Calculated properties

Q: What does r2SCAN give for SnCa5 in Cmmm, #65?
A: The volume is 34.9 Å³/atom.

Task: estimate the r²SCAN+U result for CrPdF6 in P-1, #2.
Answer: volume 12.0 Å³/atom

Task: estimate the r²SCAN+U result for CeHf2MoO8 in Cmmm.
Answer: volume 13.1 Å³/atom

Q: What does r2SCAN give for La3Pd3Ag in C2/m?
A: The volume is 24.8 Å³/atom.

Task: estimate the r²SCAN+rVV10 result for (H3O)4(SO4)2·9H2O in Cm.
Answer: volume 8.3 Å³/atom
In experiments on it, the volume is 8.76 Å³/atom (diffraction).

Task: estimate the r2SCAN result for Sc5SnSe4 in I4/m.
Answer: volume 21.4 Å³/atom

Task: estimate the r²SCAN+rVV10 result for K2MoO2S2 in C2/c.
Answer: volume 22.4 Å³/atom

Task: estimate the r²SCAN+rVV10 result for K2HgIn2I6 in P-1.
Answer: volume 45.0 Å³/atom

Task: estimate the r2SCAN result for Ag5S2F2 in C2/m, #12.
Answer: volume 18.1 Å³/atom

Q: What does r2SCAN give for Al2PtIrNi2Zr2 in P-4m2, #115?
A: The volume is 15.4 Å³/atom.

Q: What does r²SCAN+rVV10 give for SnAcRbSe3 in P2_1/m, #11?
A: The volume is 36.6 Å³/atom.

Task: estimate the r2SCAN result for CuPd2Y in I4/mmm, #139.
Answer: volume 16.9 Å³/atom

Task: estimate the r2SCAN result for Mn5Ti3B2 in P4/mbm, #127.
Answer: volume 11.9 Å³/atom

Task: estimate the r²SCAN+rVV10 result for C10H8O4N6 in P-1, #2.
Answer: volume 10.1 Å³/atom
In experiments on it, the volume is 10.57 Å³/atom (100 K, diffraction).

Task: estimate the r²SCAN+rVV10 result for In2PmKI6 in R3, #146.
Answer: volume 45.4 Å³/atom

Task: estimate the r2SCAN result for Mg2Ca3Ba in P4/mmm, #123.
Answer: volume 38.6 Å³/atom

Task: estimate the r2SCAN result for Co2CaAsN in Cmcm, #63.
Answer: volume 13.6 Å³/atom

Q: What does r2SCAN give for VNb3C2P2 in P3m1, #156?
A: The volume is 13.0 Å³/atom.

Task: estimate the r2SCAN result for HfRh2Ir in P4/mmm.
Answer: volume 15.1 Å³/atom

Task: estimate the r2SCAN result for CuNi5Sb2 in I4/mmm, #139.
Answer: volume 12.8 Å³/atom

Task: estimate the r2SCAN result for NpPaO4 in R-3m, #166.
Answer: volume 13.7 Å³/atom

Q: What does r²SCAN+U give for MnGeF4 in C2/c, #15?
A: The volume is 13.7 Å³/atom.

Q: What does r2SCAN give for TaAuZn2 in P4mm?
A: The volume is 15.6 Å³/atom.

Q: What does r2SCAN give for AuCuPt in Cmcm, #63?
A: The volume is 14.9 Å³/atom.

Task: estimate the r²SCAN+U+rVV10 result for MnBiO2Cl in P2_1/m, #11.
Answer: volume 17.7 Å³/atom

Q: What does r2SCAN give for Rh5TiY4 in P4/mmm, #123?
A: The volume is 18.9 Å³/atom.

Task: estimate the r²SCAN+rVV10 result for TlIrBr6 in C2/m.
Answer: volume 33.2 Å³/atom

Task: estimate the r2SCAN result for Cu4Ca3Sb4 in P-3m1, #164.
Answer: volume 23.3 Å³/atom

Q: What does r²SCAN+rVV10 give for La4SrTe6 in Cmcm, #63?
A: The volume is 36.2 Å³/atom.

Task: estimate the r2SCAN result for Zn2Rh3Sc in P-3m1, #164.
Answer: volume 14.2 Å³/atom

Q: What does r2SCAN give for Ga2ZnMgSc2 in P-6m2, #187?
A: The volume is 18.4 Å³/atom.

Q: What does r2SCAN give for GaRh2La2 in Immm, #71?
A: The volume is 22.1 Å³/atom.